Calculated properties

| crystal | symmetry | case | experiment | theory | remark | result |
|---|---|---|---|---|---|---|
| Co2Rh | P-3m1 | - | - | DFT (PBEsol) | - | electronic DOS in a window of about ±0.2 eV centered on the Fermi energy 1.266 states/eV per atom; mean Fermi speed 3.128 10⁵ m/s; DOS spin polarization near EF -41.27 %; maximum local spin moment 1.852 μ_B |
| InN2Sc | - | (11-20) film, about 7 Å thick, with Y for the outermost Sc | - | RPBE | - | computed minimum direct band gap 1.205 eV |
| layered α-AlLiO2 | - | germanium substituting for aluminum, under +1% of biaxial strain in the (0001) plane ({111} on the underlying cubic axes), 1 in 13 | - | HSE06@PBE | - | computed widest DOS gap near the Fermi level EF 4.433 eV; computed HOMO-LUMO energy gap ΔEHL 1.368 eV; net spin magnetization integrated over the cell 1 μ_B; maximum local spin moment 0.273 μ_B |
| HfSSe | P3m1 | sheet, 5 layers | - | MS2 | doubtful: it includes the strain energy of another functional's geometry | cleaving energy 0.00 J m-2 |
| GeIrMn2(110) | F-43m | 6.2 Å film | - | MACE-MPA-0 (machine-learned potential) | - | surface formation energy 1.45 J m-2 |
| CdIn(010) | Cmmm | 4.7 Å film | - | DFT (PBEsol) | doubtful: it includes the strain energy of another functional's geometry | surface formation energy 0.59 J m-2 |
| Hf3O8Zr | Pmm2 | neutral hafnium monovacancy (site 2 of 2), 24-atom cell, from the pure elements | - | MACE-MPA-0 (machine-learned potential) | - | E_form 16.18 eV |
| C | - | substitutional boron atom in a sheet, 3.12% B | - | HSE03 | - | work function φ 5.12 eV |
| Ni3PtSi4 | Pm | under -1.2% of biaxial strain in the (010) plane (on the ordered crystal's own axes) | - | RPBE | - | electronic DOS in a window of about ±0.4 eV centered on the Fermi energy 0.290 states/eV per atom |
| CsNbO6W | Imma | neutral oxygen monovacancy (next to 2 Nb), 36-atom cell, from the pure elements | - | vdW-DF-cx | doubtful: it includes the strain energy of another functional's geometry | E_form 5.87 eV |
| CuLiS | P4_2/mmc | - | - | PBE+D3 | - | average electron effective mass 0.13 m_e |
| GaAl3O6 | R3 | Si substituting for Al (site 3 of 3), 8.33% Si | GaAl3O6 (alloy, R-3c): band gap = 7.88 eV (film, XPS energy-loss onset) | DFT (PBEsol) | - | computed widest DOS gap near the Fermi level EF 4.312 eV; computed HOMO-LUMO energy gap ΔEHL 0.000 eV |